Calculated properties

compound  symmetry  case  theory  remark  result  measured
monoclinic PAs$_3$Te$_6$  P2$_1$/m, #11  -  DFT (LDA)  doubtful: it includes the strain energy of another functional's geometry  formation energy 0.10 eV per atom  -
hexagonal titanium carbide (TiC)  P$\bar{6}$m2, #187  same cell size and shape as MoC  GW (G0W0 from PBEsol)  doubtful  mean Fermi speed 3.384 10⁵ m/s  -
tetragonal Zn$_2$Fe$_5$Cr  I4/mmm, #139  -  rVV10  doubtful  DOS near E$_F$ (about ±0.2 eV) 0.677 states/eV per atom; spin polarization P close to the Fermi level -21.01 %; Hill-averaged shear modulus G$_H$ 97.21 GPa; VRH-averaged elastic modulus E 243.7 GPa; elastic stiffness constant C$_{11}$ 251.5 GPa; elastic stiffness constant C$_{12}$ 142.0 GPa  -
tetragonal Cu$_5$Pt$_3$  P4mm, #99  -  BLYP  -  DOS near E$_F$ (about ±0.2 eV) 0.510 states/eV per atom  -
orthorhombic Au$_5$Mo  Cmmm, #65  -  PET-OMat-S (machine-learned potential)  not the ground state  formation energy 0.23 eV per atom  -
rock-salt terbium monotelluride  -  -  LDA (VWN)  -  magnetic moment 2.78 Bohr magnetons per atom  -
orthorhombic PtNiCo$_2$Mo$_4$  Pmm2, #25  -  DFT (PBEsol)  -  Θ$_D$ (elastic) 459.3 K  -
PbGeO3  Pmmn  -  SCAN  -  strong optical absorption onset E$_{onset}$ at 10 μm⁻¹ 3.747 eV; reflectance at 589 nm 16.65 %; index of refraction n for 589 nm light 2.379; k at 589 nm 0.000; index of refraction n for 193 nm light 2.339; k at 193 nm 1.196  PbGeO3 (phase not stated): refractive index 2.042 (mean index)
hexagonal calcium iridate (CaIrO$_3$)  P6$_3$22, #182  +1% (0001) biaxial strain  r2SCAN+SOC  -  volume per atom 13.8 Å3/atom  unstrained CaIrO3 (Cmcm): volume 11.29 Å³/atom (2 K, diffraction)
Sc4GeTe3  Cmmm  P2/m order  DFT (r2SCAN)  -  cell length a 8.280 Å; b 11.64 Å; c 4.080 Å; density 5.364 g/cm³; average nearest-neighbor distance 2.806 Å  -
orthorhombic AuPdV  Pmmm, #47  +2% axial strain in the [001] direction  SCAN  -  DOS near E$_F$ (about ±0.2 eV) 0.700 states/eV per atom  -
Co4Pt6Ni2CuAu3  P1  -  hybrid DFT (HSE06)  doubtful: it includes the strain energy of another functional's geometry  formation energy -0.19 eV per atom  -
3R-MoSe2  R3m  -1% uniaxial strain along [0001]  GFN1-xTB (tight binding)  doubtful: it relaxed to a cell whose proportions differ from the given one's by over 8%  computed electronic band gap 0.97 eV  MoSe2 (3-layer polytype, R3m): optical gap 1.51 eV (nanostructure, 2 layers, photoluminescence)
SrZnSi2O6  R-3  -  DFT (LDA)  -  effective mass of electrons 0.52 m_0  -
monoclinic Zr$_5$MoN$_5$  C2/m, #12  -  DFT (PBEsol)  -  formation energy -1.51 eV per atom  -
trigonal Sc$_6$AsN$_5$  P31m, #157  -0.5% (0001) biaxial strain  DD-r2SCANH  -  computed smallest direct gap 3.021 eV  -
trigonal NiLaO$_6$Cl  P312, #149  -  DFT (r2SCAN)  not the ground state  m$_h$* (harmonic average over directions) 4.175 m_0; Hill-averaged shear modulus G$_H$ 54.12 GPa; VRH-averaged elastic modulus E 144.6 GPa; elastic stiffness constant C$_{11}$ 247.9 GPa; elastic stiffness constant C$_{12}$ 133.1 GPa; elastic stiffness constant C$_{13}$ 93.03 GPa  -
monoclinic GaInK$_2$Sb$_2$  Cm, #8  -  DFT (PBEsol)  -  bulk modulus B 23 GPa  -
YCu4Al2  I4/mmm  -3.6% biaxial strain in the (001) plane, other dimensions held  GAM  -  computed electronic band gap 0.00 eV  -
CuVO3  Im-3  -  DFT (r2SCAN)  -  cell length a 7.213 Å; density 5.752 g/cm³; average nearest-neighbor distance 1.941 Å; d$_{min}$(V–first shell) 1.900 Å; d$_{max}$ from V to its first coordination shell 1.900 Å  a = 7.248 Å (polycrystal)
monoclinic InCuBr$_4$  C2/m, #12  -2.4% (100) biaxial strain  rev-vdW-DF2  -  computed electronic band gap 0.31 eV  -
tetragonal SnCd$_2$GeAs$_4$  I$\bar{4}$2m, #121  +3% shear deformation between [110] and [001]  DFT (r2SCAN)  -  average nearest-neighbor distance 2.527 Å; d$_{min}$(As–first shell) 2.455 Å; d$_{max}$ from As to its first coordination shell 2.677 Å  -
tetragonal AlCu$_2$Ag  P4/mmm, #123  -  DFT (r2SCAN)  -  formation energy -0.07 eV per atom  -
rhombohedral mercuric oxide (HgO)  R3m, #160  same cell size and shape as CdO  DFT (PBEsol)  -  DOS near E$_F$ (about ±0.2 eV) 0.109 states/eV per atom  -
tetragonal Ti$_5$Te$_4$  I4/m, #87  -  DFT (r2SCAN)  -  cell length a 10.20 Å; c 3.757 Å; density 6.374 g/cm³; average nearest-neighbor distance 2.797 Å; d$_{min}$(Ti–first shell) 2.784 Å; d$_{max}$ from Ti to its first coordination shell 2.942 Å  a = 10.164, c = 3.772 Å (tetragonal)
Cu4ZnCdSn2S8  C2  -2% biaxial strain in the (001) plane  hybrid DFT (HSE06)  -  volume per atom 20.4 Å3/atom  -
orthorhombic Mo$_6$Nb$_5$Ta  Immm, #71  -1.5% (100) biaxial strain  SevenNet-0 (machine-learned potential)  -  strain energy per atom 4.389 meV/atom; ⟨σ$_∥$⟩ (tension positive) -2.766 GPa  -
orthorhombic Al$_8$Ag$_2$Ni$_2$W$_3$Ru  Fmmm, #69  same cell size and shape as RuW$_3$Ni$_2$Cu$_2$Al$_8$  DFT (PBEsol)  -  bulk modulus B 205 GPa  -
TaCuTe₂  P2₁/m  -  PET-OMat-S (machine-learned potential)  without LO-TO splitting  highest-frequency Γ mode without LO–TO splitting 208 1/cm  -
monoclinic NbLaSr$_2$O$_6$  C2/m, #12  -  SevenNet-l3i5+D3(BJ) (machine-learned potential)  -  Hill-averaged shear modulus G$_H$ 47.11 GPa; VRH-averaged elastic modulus E 125.5 GPa; polycrystalline Poisson's ratio ν (Hill average) 0.332; isotropic aggregate V$_P$ 5.858 km s⁻¹; polycrystalline transverse sound velocity 2.935 km s⁻¹; Θ$_D$ (elastic) 395.1 K  -
tetragonal lithium orthoniobate (Li$_3$NbO$_4$)  I$\bar{4}$2m, #121  same cell size and shape as Li$_3$VO$_4$  PBEsol+DMFT  -  largest lasting magnetic moment of any d shell in the paramagnetic regime 0.000 μ_B; maximum equal-time d-shell moment 1.409 μ_B  -
orthorhombic GaZn$_2$Pd$_4$Mg  Cmmm, #65  -  DFT (r2SCAN)  -  volume per atom 14.4 Å3/atom  -